DFT results

PET-MAD-S 1.6 (machine-learned potential) gives HfO<sub>2</sub> (Pca2<sub>1</sub>, orthorhombic) (-1.6% uniaxial strain parallel to [010]) an atomic volume of 11.1 Å³ per atom. As measured, unstrained HfO2 (P21/c) has a volume of 11.53 Å³/atom (diffraction).
PBE gives SnSi<sub>2</sub>Ge<sub>3</sub> (I-4m2, tetragonal) an atomic volume of 24.3 Å³ per atom.
PET-OMat-S (machine-learned potential) predicts that LiC (I41/acd) has an atomic volume of 11.8 Å³ per atom. When LiC (Immm) is measured, the volume is 11.99 Å³/atom (diffraction).
LDA predicts that rock-salt HfN (Fm-3m) (+1% biaxial strain in the (001) plane) has an atomic volume of 11.3 Å³ per atom. In experiments on unstrained HfN (Fm-3m), the volume is 11.53 Å³/atom (diffraction).